Simulation summary

compound  space group  case  theory  remark  result  expt.
MgZnO₂  P4/mmm  -3% uniaxial strain parallel to [110]  DFT-HSE06  -  calculated minimum direct band gap 4.590 eV  MgZnO2 (alloy, P63mc): band gap 4.5 eV (film)
AlB2N3  Cm  -3% uniaxial strain along [100], other dimensions held  SCAN+rVV10  -  calculated minimum direct band gap 3.868 eV  -
TiCuZnAl  F-43m  in the TiPdZnAl lattice  r2SCAN+SOC  -  density of states within about 0.2 eV of the Fermi energy 0.487 states/eV per atom; Fermi velocity averaged over the Fermi surface 3.648 10⁵ m/s  -
Mg₂LaAg  F-43m  -  DFT (LDA)  -  lowest Γ-point phonon frequency excluding acoustic modes (imaginary reported as negative) 94.74 1/cm  -
Ta₅MoN₆  P-62m  -  DFT-HSE06  doubtful: it includes the strain energy of another functional's geometry  formation energy from the elements -1.16 eV/atom  -
WMoRu₅Ir  Amm2  -  PBEsol+DMFT  -  highest long-lived on-site d-electron moment in the paramagnetic (PM) phase 0.098 μ_B; highest instantaneous on-site magnetic moment of the d electrons 1.771 μ_B; quasiparticle mass renormalisation 1.139  -
Ru₂Si₃  I4/mmm  -  rev-vdW-DF2  -  formation energy from the elements -0.33 eV/atom  -
MnRuNiAl  F-43m  +1.5% uniaxial strain along [001]  DFT-r2SCAN  without LO-TO splitting  top zone-centre optical mode 323 1/cm  -
Ag₃Pt  I4/mmm  -  PET-MAD-S 1.6 (machine-learned potential)  -  lowest Γ-point phonon frequency excluding acoustic modes (imaginary reported as negative) 106.1 1/cm  -
TlCdRhCl6  P312  +1% biaxial strain in the (10-10) plane, other dimensions held  PET-OMAD-S (machine-learned potential)  without LO-TO splitting  top zone-centre optical mode 311 1/cm  -
Y₅In  P4/mmm  -  SevenNet-0 (machine-learned potential)  -  volume 30.9 Å³/atom  -
Mg₄ZnTe₅  R3m  -  PET-MAD-S 1.6 (machine-learned potential)  -  C44 11.65 GPa; Poisson's ratio (Hill) 0.328; vL (polycrystal) 3.694 km/s; transverse sound velocity vt of the polycrystalline aggregate 1.867 km/s; θD^el 195.1 K  -
RbInAsH  P3m1  -  WC  -  formation energy from the elements -0.32 eV/atom  -
CaTiPt2Ge  I-4m2  -  optB88-vdW  -  formation energy from the elements -0.86 eV/atom  -
CsScBiH  P3m1  -  DFT-HSE06  -  calculated minimum direct band gap 2.404 eV; harmonic average of the effective mass of holes over crystal directions 1.827 m₀  -
TlNO₃  R3m  -  DFT-PBEsol  -  D_calc 5.227 g/cc; average nearest-neighbour interatomic distance 1.593 Å; cell parameter a 5.512 Å; Tl-site bond length averaged over the 9 nearest neighbours 2.944 Å  TlNO3 (Pnma): density 5.55 g/cm³ (288 to 298 K)
Cs₂AgAuTiS₄  C222  under 0.5 GPa  r2SCAN+SOC  -  volume 27.3 Å³/atom  -
SrZrPt₂  P4/mmm  -  DFT-HSE06  -  volume 21.8 Å³/atom  -
Sc4In3N7  R-3m  -  DFT-r2SCAN  -  formation energy from the elements -1.21 eV/atom  -
W₃Si₄  I4/mmm  -  rSCAN  doubtful: it includes the strain energy of another functional's geometry  formation energy from the elements -0.26 eV/atom  -
Ca2C3  Pnnm  -  DFT-r2SCAN  -  harmonic average of the effective mass of holes over crystal directions 1.380 m₀  -
CdPbS₂  P4/mmm  -  HSEsol  -  lowest Γ-point phonon frequency excluding acoustic modes (imaginary reported as negative) 21.64 1/cm  -
NiCuAl  Cmcm  biaxial ε∥ = +2.4%, (010) plane  DFT-HSE06  -  volume 12.2 Å³/atom  -
GaAl₃Sb₃As  Pm  -  PET-OMAD-S (machine-learned potential)  -  incompressibility 52 GPa  -